Computed values

KNaH2Te2 (No. 6), +1.2% uniaxial strain along [010] by GLLB-SC → hole mass (harmonic mean over directions) 0.833 m_e
MgSnGe2N4 (Cm), at 5 GPa by LDA (remark: doubtful) → hole mass (harmonic mean over directions) 0.777 m_e
Mg2H2GeO5 (No. 44) by PBEsol (remark: doubtful) → hole mass (harmonic mean over directions) 5.927 m_e
AlBN2 (No. 156), -1% biaxial strain in the (0001) plane by PBEsol → hole mass (harmonic mean over directions) 0.852 m_e, energy relative to the unstrained cell 3.059 meV/atom, mean in-plane stress, positive in tension -5.824 GPa
InGa4AlAs6 (R3) by PBEsol → hole mass (harmonic mean over directions) 0.081 m_e
ScInSiGeO7 (No. 1), -1.2% biaxial strain in the (001) plane by PBEsol → hole mass (harmonic mean over directions) 1.937 m_e, energy relative to the unstrained cell 2.370 meV/atom, mean in-plane stress, positive in tension -2.566 GPa
GaVC2 (No. 156) by PBE → hole mass (harmonic mean over directions) 0.768 m_e
ScBi2FeO6 (No. 146) by PBE+U (remark: doubtful) → hole mass (harmonic mean over directions) 1.755 m_e
pyrochlore Y2Mn2O7 by r2SCAN → hole mass (harmonic mean over directions) 1.708 m_e, largest spin moment on one atom 2.697 μB
TiSiO4 (titanium orthosilicate) (No. 164), on the lattice of GeSiO4 by PBE → hole mass (harmonic mean over directions) 1.161 m_e
rhombohedral molybdenum(IV) sulfide by LDA → hole mass (harmonic mean over directions) 0.649 m_e [observed: MoS2 (2H, P63/mmc): hole mass 0.8 m_e (in the basal plane, 20 K, ARPES)]
YScInN3 (No. 12), at 8 GPa by r2SCAN → hole mass (harmonic mean over directions) 0.580 m_e
Cd4TeS3 (No. 215), +1.6% uniaxial strain along [111] by PBEsol → hole mass (harmonic mean over directions) 0.203 m_e, energy relative to the unstrained cell 1.220 meV/atom, uniaxial stress, positive in tension 1.006 GPa
W2Mo2S7Se (P3m1), +2% biaxial strain in the (0001) plane by GFN1-xTB (tight binding) (remark: doubtful: it relaxed to a cell whose proportions differ from the given one's by over 8%) → hole mass (harmonic mean over directions) 0.706 m_e, energy relative to the unstrained cell 8.848 meV/atom, mean in-plane stress, positive in tension 3.913 GPa
MgZnO2 (Cm), +2.4% uniaxial strain along [010] by r2SCAN → hole mass (harmonic mean over directions) 1.053 m_e, energy relative to the unstrained cell 2.429 meV/atom, uniaxial stress, positive in tension 2.754 GPa
Ge2Sn3SiN8 (No. 6), +0.75% biaxial strain in the (100) plane by r2SCAN (remark: doubtful) → hole mass (harmonic mean over directions) 2.086 m_e
ScAlN2 (P-4m2) by revTPSS → hole mass (harmonic mean over directions) 1.915 m_e
Ge2Si3 (No. 12), +2% biaxial strain in the (001) plane, other dimensions held by r2SCAN → hole mass (harmonic mean over directions) 0.177 m_e, mean in-plane stress, positive in tension 3.952 GPa
AlPb2TaO6 (No. 38) by PBE → hole mass (harmonic mean over directions) 0.506 m_e, shear modulus (Hill average) 58.41 GPa, Young's modulus (Hill average) 154.3 GPa, Poisson's ratio (Hill average) 0.321, longitudinal speed of sound in a polycrystal 4.833 km/s
Ca2MgHgN2I2 (No. 35) by MS2 (remark: doubtful) → hole mass (harmonic mean over directions) 1.709 m_e
Mg3SSe2 (No. 44) by PBE (remark: doubtful) → hole mass (harmonic mean over directions) 1.067 m_e
GeSi2N4 (No. 9), +2% biaxial strain in the (001) plane by GFN1-xTB (tight binding) (remark: doubtful) → hole mass (harmonic mean over directions) 2.465 m_e
KLaSn2O6 (No. 121) by PBE+D3 (remark: doubtful) → hole mass (harmonic mean over directions) 1.427 m_e
In3GaAl4O12 (No. 146), at 5 GPa by PBE → hole mass (harmonic mean over directions) 2.475 m_e
Cd2SnGeO6 (R3) by PBE (remark: doubtful) → hole mass (harmonic mean over directions) 2.595 m_e
InAlSb2 (No. 156), +2% uniaxial strain along [11-20], other dimensions held by PBEsol (remark: doubtful: the gap is so narrow that the bands may be inverted) → hole mass (harmonic mean over directions) 0.061 m_e
Zn4HfSiO8 (No. 82) by LDA (remark: doubtful) → hole mass (harmonic mean over directions) 2.774 m_e
alpha-quartz silicon dioxide by revPBE (remark: doubtful) → hole mass (harmonic mean over directions) 3.381 m_e
SnPSe3 (C2/m) by rev-vdW-DF2 (remark: doubtful: the gap is so narrow that the bands may be inverted) → hole mass (harmonic mean over directions) 0.399 m_e
SrC2N2S2 (No. 15) by PBEsol (remark: doubtful) → hole mass (harmonic mean over directions) 1.530 m_e
α-TiNBr (Pmmn), +1.5% biaxial strain in the (001) plane by PBE+D3(BJ) (remark: doubtful) → hole mass (harmonic mean over directions) 0.256 m_e
GeSi5N8 (No. 82) by PBE (remark: doubtful) → hole mass (harmonic mean over directions) 1.348 m_e